Calculated properties

compound & space group & experiment & method & result \\
\hline
BiTeCl & P6$_3$mc, no. 186 & - & r2SCAN+D3 & V/N 33.1 Å³/atom \\
TiEuO$_3$ & Pm$\bar{3}$m, no. 221 & C44 = 116.3 GPa (cubic perovskite, single crystal, 288 K, resonant ultrasound spectroscopy) & optB88-vdW & C33 346 GPa; C44 96.1 GPa; C66 96.1 GPa \\
antifluorite Na$_2$Te & - & a = 7.294 Å (C1) & RPBE & lattice parameter a 7.456 Å \\
CoF$_2$ & P4$_2$/mnm, no. 136 & formation enthalpy = -671.5 kJ/mol (tetragonal, 298 K) & rev-vdW-DF2 & formation energy -1.77 eV atom⁻¹ \\
hexagonal Na$_3$Sb & P6$_3$/mmc, no. 194 & volume = 29.48 Å³/atom (diffraction) & vdW-DF3-opt2 & V/N 28.9 Å³/atom \\
MgCu2-type Al$_2$Gd & - & C11 = 169.3 GPa (4 K, measured elastic constants), C12 = 34.92 GPa (4 K, measured elastic constants) & rev-vdW-DF2 & polycrystalline shear modulus G 61.1 GPa; Young's modulus of a randomly oriented polycrystal 145 GPa; isotropic Poisson ratio ν 0.188; C11 165 GPa; C12 33.7 GPa; C13 33.7 GPa \\
BiTl$_2$P$_2$S$_7$ & C2/c, no. 15 & - & vdW-DF-cx & formation energy -0.40 eV atom⁻¹ \\
monoclinic WMgO$_4$ & - & bulk modulus = 160 GPa (wolframite, powder, high-pressure x-ray diffraction) & PBE0 & bulk modulus B 146 GPa \\
rhombohedral CsGeCl3 & R3m & - & rVV10 & lattice parameter a 7.526 Å; lattice parameter c 9.303 Å \\
Ba2In2Se5 & Pbca & volume = 30.57 Å³/atom (diffraction) & revTPSS & V/N 31.0 Å³/atom \\
rock-salt HfN & Fm$\bar{3}$m, no. 225 & bulk modulus = 260 GPa & r2SCAN+rVV10 & bulk modulus B 289 GPa \\
ICl & P2$_1$/c, no. 14 & - & r2SCAN meta-GGA & crystal cohesive energy 1.47 eV atom⁻¹ \\